Computed values

r²SCAN gives MoS6W2 [Cm] (biaxially strained by +2.4% in the (001) plane, cell otherwise fixed) a theoretical minimum vertical band gap of 1.489 eV.
evGW0@PBEsol gives delafossite AgAlO2 [R-3m] (-1.5% biaxial strain in the (10-10) plane) a theoretical minimum vertical band gap of 3.628 eV.
M06 gives Cd2O4Zr [Pbam] a theoretical minimum vertical band gap of 3.604 eV.
r2SCANh+SOC gives As2Ca4ClI [R-3m] a theoretical minimum vertical band gap of 2.490 eV.
PBEsol predicts that Ga6InP7 [Imm2] has a theoretical minimum vertical band gap of 1.387 eV.
r2SCAN+rVV10 predicts that Ge2S3Se [Pm] has a theoretical minimum vertical band gap of 0.579 eV.
HSE12 gives beta-PbO [Pbcm] (-1% biaxial strain in the (100) plane) a theoretical minimum vertical band gap of 3.554 eV. In the lab, unstrained PbO (P4/nmm) shows a smallest direct gap of 2.84 eV (300 K, optical absorption).
DD-RSH-CAM gives CaO4W [P2/c] ((100) plane strained biaxially by +0.8%) a theoretical minimum vertical band gap of 6.651 eV.
r²SCAN predicts that Pb5Se6Zn [C2/m] has a theoretical minimum vertical band gap of 1.216 eV.
DD-r2SCANH+SOC predicts that LiRhS2 [P-3m1] (applied [0001]–[1-100] shear of +3%) has a theoretical minimum vertical band gap of 1.926 eV.
HSE06 predicts that Se2Te3Zn5 [R3m] has a theoretical minimum vertical band gap of 1.546 eV.
HSE06 gives Be2F5Rb [C2] a theoretical minimum vertical band gap of 9.619 eV.
PBEsol gives BaK2O7Ta2 [I4/mmm] (at 16 gigapascals) a theoretical minimum vertical band gap of 2.338 eV.
PBEsol gives CaH6IrNa [F-43m] a theoretical minimum vertical band gap of 3.290 eV.
HSE06 gives AsInO3 [R3m] a theoretical minimum vertical band gap of 4.936 eV and a directionally averaged hole effective mass (harmonic mean) of 2.467 mₑ.
r²SCAN gives AlB2GaN4 [Cm] ((100) plane strained biaxially by -0.8%) a theoretical minimum vertical band gap of 4.612 eV.
GW (G0W0 from HSE06) gives zinc-blende ZnSe [F-43m] (+3% uniaxial strain along [001], other dimensions held) a theoretical minimum vertical band gap of 2.741 eV. Experiment gives unstrained ZnSe (F-43m) a band gap of 2.6 eV (0 K).
HSE06 gives Ag2GeO6Te [R3] (lattice parameters set to Ag2SiTeO6 values) a theoretical minimum vertical band gap of 2.350 eV.
EV93 gives 27R-CSi a theoretical minimum vertical band gap of 3.364 eV. When CSi (3C, F-43m) is measured, the smallest direct gap is 6.0 eV (298 K).
PBEsol gives ZnWO4 [P2/c] (-1% uniaxial strain along [010]) a theoretical minimum vertical band gap of 2.903 eV.
HSE06 gives LuN2Sc [Cmmm] a theoretical minimum vertical band gap of 0.908 eV.
HSE06 predicts that chalcopyrite CuInSe2 ((110) plane strained biaxially by +2.4%) has a theoretical minimum vertical band gap of 0.695 eV, an E_strained − E_unstrained of 9.247 meV per atom and an average in-plane stress (tensile positive) of 2.483 GPa. When unstrained CuInSe2 (chalcopyrite, I-42d) is measured, the band gap is 1.01 eV (300 K).
PBEsol predicts that Cd3MgSeTe3 [Pm] (lattice parameters set to MgCd3STe3 values) has a theoretical minimum vertical band gap of 0.677 eV.
HSE06 predicts that Be3PbSSe2Te [Cm] has a theoretical minimum vertical band gap of 2.637 eV.